r2SCANh run on Sr4V2O4(Se2O5)(SeO3)4 (space group Fdd2) finished: mean atomic volume = 15.0 Å³/atom; vs observed: volume = 14.90 Å³/atom (296 K, diffraction)
vdW-DF2 run on fluorite uranium dioxide (remark: in its own antiferromagnetic order) finished: magnetic moment = 0.00 μB/atom
DFT (LDA) run on wurtzite cadmium sulfide (remark: the highest polar mode's) finished: transverse optical phonon frequency at the Γ point = 248 1/cm; vs observed: zone-centre TO phonon = 235 cm⁻¹ (wurtzite, single crystal, E1)
rev-vdW-DF2 run on 3R-zirconium dichloride finished: a = 3.384 Å, length of lattice vector c = 19.357 Å; vs observed: a = 3.38 Å (3-layer polytype)
QSGW with the vertex run on rhombohedral boron carbide (space group R-3m), at the r²SCAN equilibrium geometry finished: theoretical band gap = 2.74 eV; vs observed: band gap = 2.09 eV (optical measurements)
DFT-HSE06 run on alpha-tantalum hemicarbide (space group P-3m1) finished: a = 3.096 Å, length of lattice vector c = 4.927 Å; vs observed: a = 3.104, c = 4.941 Å (Mo2C type, pseudohexagonal)
OFR2 run on AgGaTe2 (space group I-42d) finished: a = 6.295 Å, length of lattice vector c = 12.063 Å; vs observed: a = 6.301, c = 11.96 Å (chalcopyrite, 298 K)
BEEF-vdW run on cyclohexasulfur (sulfur) finished: theoretical minimum direct energy gap = 2.39 eV
HSEsol run on monoclinic zirconia finished: theoretical band gap = 5.23 eV; vs observed: band gap = 5.5 eV
r2SCAN+rVV10 run on Co2MnSn (space group Fm-3m) finished: magnetic moment = 1.29 μB/atom; vs observed: saturation moment per atom = 1.27 μB
revTPSS run on strontiofluorite (strontium fluoride) finished: longitudinal elastic wave velocity = 5.20 km/s, transverse sound velocity = 2.90 km/s, θ_Debye = 378 K; vs observed: longitudinal speed of sound = 5.248 km/s (fluorite, 295 K, Hill average of single-crystal constants, ultrasonic pulse), transverse speed of sound = 2.844 km/s (fluorite, 300 K, Hill average of single-crystal constants, ultrasonic pulse), Debye temperature = 380 K (from elastic constants, ultrasonic elastic constants at low temperature)
BEEF-vdW, with its ensemble's spread run on ruthenium dioxide (space group P42/mnm) finished: ΔEf = -0.99 eV atom⁻¹; vs observed: formation enthalpy = -305.1 kJ/mol (298 K, Kubaschewski thermochemical tables)
PBE+D3 run on GdPd (space group Cmcm) finished: a = 3.705 Å, unit-cell parameter b = 10.562 Å, length of lattice vector c = 4.532 Å; vs observed: a = 3.736, b = 10.55, c = 4.548 Å (diffraction, on the paper's own axes)
optB88-vdW run on cubic hafnium(IV) nitride (space group I-43d) finished: a = 6.718 Å; vs observed: a = 6.701 Å (powder X-ray diffraction)
r2SCAN+U+rVV10 run on titanium(III) oxychloride (space group Pmmn) (remark: in its own antiferromagnetic order) finished: magnetic moment = 0.00 μB/atom
HSE06+D3 run on Fe7C3 (space group Pnma) finished: compression modulus = 186 GPa; vs observed: Fe7C3 (phase not stated): bulk modulus = 186 GPa (300 K, ferromagnetic, from 0-7 GPa compression fit, powder X-ray diffraction)
optB88-vdW run on hP12-tungsten diboride (space group P63/mmc) finished: mean atomic volume = 9.3 Å³/atom; vs observed: volume = 8.91 Å³/atom (diffraction)
PBE0 run on ZrSeS (space group P3m1) finished: a = 3.733 Å, length of lattice vector c = 6.737 Å
r2SCAN+D4 run on EuTiO3 (space group Pm-3m) finished: ΔEf = -3.51 eV atom⁻¹
r2SCAN+rVV10, corrected for spin-orbit coupling run on NaIn(TeO3)2 (space group Pbca) finished: theoretical minimum direct energy gap = 3.45 eV
DFT-PBE run on calcium tantalum oxynitride (space group Pmc21) finished: theoretical minimum direct energy gap = 1.79 eV; vs observed: CaTaO2N (perovskite, Pnma): band gap = 2.4 eV
optB88-vdW run on Tl2TeBr6 (space group P4/mnc) finished: mean atomic volume = 33.3 Å³/atom; vs observed: volume = 33.10 Å³/atom (diffraction)
r2SCANh run on rutile osmium dioxide finished: a = 4.495 Å, length of lattice vector c = 3.184 Å; vs observed: a = 4.51, c = 3.19 Å (tetragonal)
rev-vdW-DF2 run on La2Ti2O7 (space group P21) finished: a = 7.786 Å, unit-cell parameter b = 5.553 Å, length of lattice vector c = 13.066 Å, lattice angle β = 98.61 degrees; vs observed: a = 7.81, b = 5.55, c = 13.02 Å (X-ray diffraction, on the paper's own axes)
r2SCAN+rVV10 run on RDP (rubidium dihydrogen phosphate) (space group I-42d) finished: energy of cohesion = 4.54 eV atom⁻¹
HSE06+D3 run on NbN (space group Fm-3m) finished: ΔEf = -1.16 eV atom⁻¹; vs observed: NbN (ε, hexagonal, P63/mmc): formation enthalpy = -236.6 kJ/mol
r2SCAN+rVV10 run on uranium trisilicide (space group Pm-3m) finished: U spin moment = 1.03 μ_B
r2SCAN+rVV10 run on Ru2VSi (space group Fm-3m) finished: a = 5.884 Å
AM05 run on Ca3Fe2Si3O12 garnet (remark: in its own antiferromagnetic order) finished: magnetic moment = 0.00 μB/atom
DFT-r2SCAN run on GdPt (space group Pnma) finished: a = 7.174 Å, unit-cell parameter b = 4.492 Å, length of lattice vector c = 5.612 Å; vs observed: a = 7.088, b = 4.499, c = 5.591 Å (polycrystal, diffraction, on the paper's own axes)
BEEF-vdW run on CsCl-type PdIn finished: mean atomic volume = 18.6 Å³/atom
PBE+D3 run on cerium vanadate (space group I41/amd) finished: aggregate shear modulus = 40.9 GPa, Young's modulus (isotropic average) = 109 GPa, orientation-averaged Poisson's ratio = 0.336, single-crystal elastic constant C11 = 202 GPa, single-crystal elastic constant C12 = 29.3 GPa, single-crystal elastic constant C13 = 72.3 GPa